First-principles data

Formula & Space group & Case & Method & Computed bandgap [eV] & measured \\
\hline
LaAlO3 & Cmcm & - & r2SCAN+D3(BJ) & 5.0 & LaAlO3 (R-3c): band gap 5.6 eV (single crystal, optical measurement) \\
tetragonal CaMgO2 & P4/mmm & - & HSE06@PBE & 4.8 & - \\
tetragonal Sr2H2ClBr & P4mm & at 12 gigapascals & GLLB-SC & 5.5 & - \\
monoclinic ordered Cd0.25Zn0.75S & Pm & ε_biax = -2.4% in the (100) plane & PBEsol & 1.6 & Cd0.25Zn0.75S (alloy, P63mc): band gap 3.2 eV (film, optical absorption) \\
Zn2Te3O8 & C2/c & +3% biaxial strain in the (001) plane & PBE & 3.4 & unstrained Zn2Te3O8 (C2/c): band gap 3.75 eV (single crystal, optical absorption) \\
beta-TaNO & P2_1/c & +0.75% [100] uniaxial strain & HSE06@PBE & 3.3 & unstrained TaNO (P21/c): band gap 2.29 eV \\
MgSeO4 & Cmcm & - & PBE & 3.0 & - \\
monoclinic Hf3NbO8 & P2/m & - & PBEsol & 0.0 & - \\